Cu3PbO4 in Cm; LDA; calculated E_gap: 0.00 eV
R8 silicon in #148, +0.5% uniaxial strain along [0001]; PBE (remark: without LO-TO splitting); highest optical phonon frequency at Γ: 469 cm^-1 [experiment: unstrained Si (Fd-3m): highest zone-centre phonon = 520 cm⁻¹ (Raman scattering)]
gallium antimonide (GaSb); PBE; bulk elastic modulus: 45 GPa [experiment: bulk modulus = 56.1 GPa (4-coordinated)]
MnFCl in F-43m; PBE (remark: not the ground state); magnetic moment: 1.67 μB/atom
Mn2GeMoO7 in #8, -1% biaxial strain in the (001) plane; PET-OMat-S (machine-learned potential); energy relative to the unstrained structure: 1.347 meV/atom; average of the two in-plane principal stresses (tension taken as positive): -1.513 GPa
PbSn2SSe2 in P3m1; PET-OMAD-S (machine-learned potential); volume per atom: 26.1 Å³/atom
alpha-antimony(III) oxide; r2SCAN+D4; effective mass of electrons: 0.56 m_0
ordered Ge0.25Si0.75 in #160, +1.2% uniaxial strain along [0001]; PBEsol; a: 3.873 Å; unit-cell parameter c: 76.89 Å; calculated density: 3.130 g cm⁻³; mean nearest-neighbor separation: 2.372 Å; minimum first-shell coordination distance d_min of Si: 2.360 Å; first-shell Si bond distance (max.): 2.420 Å
CoAu2Cu in C2/m; PBEsol; density of states N(E) averaged over approximately E_F ± 0.2 eV: 1.014 states/eV per atom; spin polarisation near the Fermi level: -72.22 %; maximum local spin moment: 1.711 μ_B
TiTaSi2 in #187, -3.6% biaxial strain in the (010) plane; PBEsol; a: 2.884 Å; unit-cell parameter c: 7.968 Å; calculated density: 7.827 g cm⁻³; mean nearest-neighbor separation: 2.606 Å; minimum first-shell coordination distance d_min of Ta: 2.650 Å; first-shell Ta bond distance (max.): 3.134 Å
LaInO3 in R-3c; PBEsol; a: 5.882 Å; unit-cell parameter c: 13.94 Å; calculated density: 7.197 g cm⁻³; mean nearest-neighbor separation: 2.183 Å; minimum first-shell coordination distance d_min of O: 2.150 Å; first-shell O bond distance (max.): 2.318 Å
LaScO3 in P3m1, at 12 GPa; PBE; volume per atom: 13.0 Å³/atom [experiment: LaScO3 (Pnma) at ambient pressure: volume = 13.31 Å³/atom (diffraction)]
Si2GeO6 in #21; SevenNet-l3i5 (machine-learned potential); volume per atom: 14.9 Å³/atom
In3Ag5O4 in #12, at 5 GPa; MACE-MPA-0 (machine-learned potential); volume per atom: 16.5 Å³/atom
Al3InP4 in P-43m; PBEsol; calculated density: 3.077 g cm⁻³; mean nearest-neighbor separation: 2.395 Å; a: 5.567 Å; Al-site bond length averaged over the 4 nearest neighbours: 2.378 Å
CrMoN2 in P-3m1, +2.4% biaxial strain in the (0001) plane; PBEsol (remark: doubtful); density of states N(E) averaged over approximately E_F ± 0.2 eV: 0.719 states/eV per atom; ⟨v_F⟩: 4.051 10⁵ m/s